Calculations on RhRu₅Ta₆ (space group C2/m, #12) with r²SCAN yield a volume of 15.7 Å³/atom. Calculations on Pd₃RhSc₄ (space group P4/mmm, #123) with r²SCAN yield a volume of 17.5 Å³/atom. Calculations on C₁₇H₁₃CuIN₃S (space group P1̄, #2) with r2SCAN+rVV10 yield a volume of 11.3 Å³/atom. Calculations on Hf2Pt9Ge (space group P4/mmm) with r²SCAN yield a volume of 15.8 Å³/atom. Calculations on NbNiCu (space group Imm2) with r²SCAN yield a volume of 13.2 Å³/atom. Calculations on CuGaLaO₅Sr (space group Cc, #9) with r2SCAN+U yield a volume of 13.6 Å³/atom. Calculations on Ca₂Ge₃Zn₅ (space group Ibam, #72) with r²SCAN yield a volume of 18.6 Å³/atom. With r²SCAN, we obtain for CaRhIrGa2 (space group I-4m2) a volume of 18.1 Å³/atom. Calculations on C₁₅H₈Cl₄N₂O (space group P1̄, #2) with r2SCAN+rVV10 yield a volume of 11.6 Å³/atom. With r²SCAN, we obtain for LiGaCl3 (space group Pnma) a volume of 22.6 Å³/atom. Experimentally, LiGaCl3 (Pnma) has a volume of 22.58 Å³/atom (diffraction). Calculations on Cl₆Cs₄Tl (space group R3̄, #148) with r2SCAN+rVV10 yield a volume of 36.9 Å³/atom. Calculations on IrSeY₂ (space group R3̄m, #166) with r²SCAN yield a volume of 24.1 Å³/atom. Calculations on InSn(BF4)F2 (space group C2) with r2SCAN+rVV10 yield a volume of 19.3 Å³/atom. Calculations on WPd6Al (space group P4/mmm) with r²SCAN yield a volume of 14.7 Å³/atom. With r²SCAN, we obtain for CuRhSc₂ (space group Fm3̄m, #225) a volume of 16.8 Å³/atom. With r²SCAN, we obtain for Au₁₀BiGa₂ (space group P1̄, #2) a volume of 19.2 Å³/atom. With r²SCAN, we obtain for AsLiS₄Zn (space group I4̄, #82) a volume of 22.3 Å³/atom. Calculations on FeMnSb₆ (space group C2/m, #12) with r2SCAN+rVV10 yield a volume of 24.7 Å³/atom. With r2SCAN+rVV10, we obtain for Li(N2H4)(BH4) (space group Cc) a volume of 7.7 Å³/atom. As measured, it has a volume of 8.55 Å³/atom (298 K, diffraction). With r²SCAN, we obtain for AlLa₂Ni₈Rh (space group Cmmm, #65) a volume of 14.7 Å³/atom. With r²SCAN, we obtain for La2TiPt3Ga4 (space group P-4m2) a volume of 19.8 Å³/atom. With r²SCAN, we obtain for PbPdTeO6 (space group P-31c) a volume of 14.2 Å³/atom. With r2SCAN+U, we obtain for Ca2CoNpO6 (space group P21/c) a volume of 12.7 Å³/atom. Calculations on LaNi₂Pt (space group R3̄m, #166) with r²SCAN yield a volume of 16.6 Å³/atom. Calculations on HfMg (space group P3̄m1, #164) with r²SCAN yield a volume of 22.6 Å³/atom. Calculations on Au₂Hf₃NiZn₃ (space group P6̄2m, #189) with r²SCAN yield a volume of 16.9 Å³/atom. Calculations on Nb₂SnTi (space group P4₂/mmc, #131) with r²SCAN yield a volume of 18.5 Å³/atom. Calculations on La₂Pd₅ (space group Cccm, #66) with r²SCAN yield a volume of 20.0 Å³/atom. With r²SCAN, we obtain for Ga₉Ge₁₁La₁₂ (space group Amm2, #38) a volume of 24.2 Å³/atom. With r²SCAN, we obtain for RbBaPuO4 (space group I4mm) a volume of 18.5 Å³/atom. Calculations on Cs₂F₁₂Mg₃Mo (space group C2/m, #12) with r2SCAN+U yield a volume of 15.8 Å³/atom. Calculations on Cu₆P₂Sr (space group P4/mmm, #123) with r²SCAN yield a volume of 15.1 Å³/atom.